Simulation summary

crystal & space group & system & functional & remark & result & measured \\
\hline
ZnC2O4 & P21/c & Ga substituting for Zn, 1 in 6 & r2SCAN+D3(BJ) & - & energy of substitution 1.16 eV & - \\
YSi3 & I4/mmm & Mn substituting for Y (17-fold site), 1 in 8 & r2SCAN+rVV10 & - & energy of substitution 2.82 eV & - \\
Sc2Zn2O5 & P-3m1 & (10-10) surface, 11.0 Å film & r2SCAN+D3(BJ)-ATM & - & electron affinity χ 3.35 eV & - \\
InSnSb (indium tin antimonide) & P6₃mc, No. 186 & (112̄0) surface plane, 6.4 Å film & DFT (r2SCAN) & - & surface energy σ 0.29 J/m² & - \\
Rb3OI & P63/mmc & (11-20) surface, 11.6 Å film & r2SCAN+D4 & - & electron affinity χ 0.80 eV & - \\
intermetallic NpPd₅Al₂ & Fmmm, No. 69 & neutral Pd vacancy defect (12-fold site), 32-atom cell & DFT-PBEsol & - & DOS within ~0.4 eV of E_F 1.109 states/eV per atom; cell spin magnetic moment 0.000 Bohr magnetons; largest atomic spin magnetic moment 3.349 Bohr magnetons & - \\
CaTiIr₂Ge (calcium titanium iridium germanide) & I4̄m2, No. 119 & - & r2SCAN+D3(BJ)+SOC & - & DOS within ~0.2 eV of E_F 0.583 states/eV per atom & - \\
intermetallic Mn₄BeSn₇ & Imm2, No. 44 & far pair & HSE03 & doubtful: it includes the strain energy of another functional's geometry & defect–defect interaction energy (negative if attractive) -0.154 eV & - \\
Be2ZnTe3 & Cc & (010) surface, 6.1 Å film & DFT (r2SCAN) & - & surface energy σ 0.41 J/m² & - \\
CsKAgSb (cesium potassium silver antimonide) & P2₁/m, No. 11 & neutral native Sb interstitial, 32-atom cell & DFT (r2SCAN) & - & displacement d_max of the most displaced host atom 0.757 Å & - \\
intermetallic YCuAl & P31m, No. 157 & Pb dopant on an Al site, 1 in 9 & DFT (LDA) & - & DOS within ~0.4 eV of E_F 0.570 states/eV per atom & - \\
intermetallic CrAl₄ & - & (101)-oriented film, about 12 Å thick ({215} on the underlying tetragonal axes), with Ga for the outermost Al & hybrid DFT (HSE06) & - & magnetic moment 0.57 μB per atom & - \\
BrSbSr₂ & I4₁/amd, No. 141 & - & SOGGA & doubtful & conduction-band effective mass 0.35 m_0 & - \\
CoPSb & P2₁/c, No. 14 & - & AK13 & doubtful: the gap is so narrow that the bands may be inverted & orientationally averaged effective hole mass (harmonic average) 0.391 m_0 & - \\
AgAlSe₂ (silver aluminum selenide) & R3̄m, No. 166 & (112̄0) surface plane, 3.7 Å film & hybrid DFT (HSE06) & - & calculated band gap 3.20 eV & bulk AgAlSe2 (I-42d): band gap 2.55 eV \\
CaCuF₅ (calcium copper fluoride) & C2/c, No. 15 & O dopant on a F site (site 1 of 3), 10% O & M05 & not the ground state; doubtful: the moment doesn't fit the electron count, so bands are partly filled on this k-mesh & calculated widest gap in the density of states around E_F 5.134 eV; calculated ε(lowest unoccupied) − ε(highest occupied) 0.000 eV; cell spin magnetic moment 4 Bohr magnetons; largest atomic spin magnetic moment 1.093 Bohr magnetons & - \\